## Hf<sub>2</sub>VSi<sub>2</sub> (hafnium vanadium silicide) (P4/mbm)
WC results
calculated VBM–CBM gap: 0.00 eV

## Ag<sub>2</sub>ZnIn<sub>2</sub>S<sub>5</sub> (silver zinc indium sulfide) (Cm)
r2SCAN results
direction-averaged hole mass m<sub>h</sub> (harmonic mean): 0.766 m_e

## intermetallic Ir<sub>3</sub>CuAl<sub>6</sub> (P3m1), biaxial ε<sub>∥</sub> = +1%, (0001) plane
PBEsol results
average volume per atom: 15.6 Å3/atom

## Ta4Ti5 (I4/mmm)
HSE06 results
density of electronic states g(E) within roughly 0.2 eV on either side of the Fermi level: 1.384 states/eV per atom

## TlYbBr<sub>3</sub> (thallium ytterbium bromide) (Pm-3m)
HSE06 results
density: 5.749 g/cm³

## In<sub>2</sub>Al<sub>5</sub>As<sub>6</sub>Bi (R3m)
MACE-MPA-0 (machine-learned potential) results
formation energy from the elements: -0.30 eV per atom

## HfMoSn2Se8 (C2/m), -1.5% biaxial strain in the (010) plane
rev-vdW-DF2 results
magnetization M: 0.04 μB/atom

## PtV<sub>2</sub>S<sub>2</sub>Se<sub>4</sub> (C2/m)
r²SCAN+D3(BJ) results
average volume per atom: 19.1 Å3/atom

## intermetallic Sc<sub>4</sub>RuCo (P4/mmm)
PBEsol results
average volume per atom: 18.8 Å3/atom

## HgAt<sub>2</sub> (I-42d)
HSE06 results
formation energy from the elements: -0.67 eV per atom

## AgSbTe2 (Cmmm)
PET-MAD-S 1.6 (machine-learned potential) results
average volume per atom: 28.0 Å3/atom
experiment: AgSbTe2 (P4/mmm): volume = 27.91 Å³/atom (293 K, diffraction)

## C<sub>2</sub>H<sub>2</sub>N<sub>4</sub>O<sub>12</sub> (P2<sub>1</sub>/c), ε<sub>biax</sub> = +2.4% in the (010) plane, all other strains zero
DD-RSH-CAM results
calculated VBM–CBM gap: 9.61 eV

## Mn3Pd (Imm2)
MACE-MPA-0 (machine-learned potential) results
remark: without LO-TO splitting
highest Γ-point phonon frequency: 198 cm-1

## Zr<sub>4</sub>NiPd<sub>3</sub>Sb<sub>4</sub> (zirconium nickel palladium antimonide) (Fmm2)
rev-vdW-DF2 results
density of electronic states g(E) within roughly 0.4 eV on either side of the Fermi level: 0.778 states/eV per atom

## CaLaCuS<sub>3</sub> (calcium lanthanum copper sulfide) (Cmcm)
MACE-MPA-0 (machine-learned potential) results
formation energy from the elements: -1.66 eV per atom

## Ag<sub>3</sub>Cl<sub>5</sub> (silver chloride) (C2/m)
PET-OMat-S (machine-learned potential) results
remark: doubtful: it relaxed to a cell whose proportions differ from the given one's by over 8%
formation energy from the elements: -0.59 eV per atom

## intermetallic Hf<sub>5</sub>MoCu<sub>2</sub> (I4/mmm)
r2SCAN results
formation energy from the elements: -0.01 eV per atom

## intermetallic NdNiAl<sub>2</sub> (Cmcm), -2% strain applied along the [001] axis
PET-OMat-S (machine-learned potential) results
energy relative to the unstrained structure: 2.201 meV atom⁻¹
σ<sub>uniaxial</sub> (tensile > 0): -1.852 GPa

## Pb<sub>3</sub>Ti<sub>2</sub>O<sub>5</sub>F<sub>4</sub> (I4/mmm), at p = 4 GPa
MACE-MPA-0+D3(BJ) (machine-learned potential) results
average volume per atom: 12.7 Å3/atom

## Be<sub>2</sub>C<sub>3</sub> (beryllium carbide) (Pnnm)
HSE06 results
density: 2.213 g/cm³
mean nearest-neighbor separation: 1.508 Å
unit-cell parameter a: 4.752 Å
lattice constant b: 5.442 Å
lattice constant c: 3.137 Å
average nearest-neighbor distance at the 5-coordinate Be site: 1.956 Å

## stannite Cu2HgGeS4 (I-42m)
r²SCAN+D3(BJ)-ATM+SOC results
average volume per atom: 19.6 Å3/atom
experiment: volume = 19.84 Å³/atom (diffraction)

## WPd<sub>2</sub>NiGe<sub>2</sub> (tungsten palladium nickel germanide) (P-4m2)
AM05 results
density of electronic states g(E) within roughly 0.2 eV on either side of the Fermi level: 0.987 states/eV per atom

## LiNbO3-type MgTiO<sub>3</sub>, biaxial ε<sub>∥</sub> = -1%, (0001) plane
r2SCAN results
direction-averaged hole mass m<sub>h</sub> (harmonic mean): 1.858 m_e
energy relative to the unstrained structure: 2.552 meV atom⁻¹
average in-plane normal stress (+ tensile, − compressive): -4.059 GPa

## Tl5AuO2Se (P4/mmm)
MACE-MPA-0 (machine-learned potential) results
remark: without LO-TO splitting
highest Γ-point phonon frequency: 504 cm-1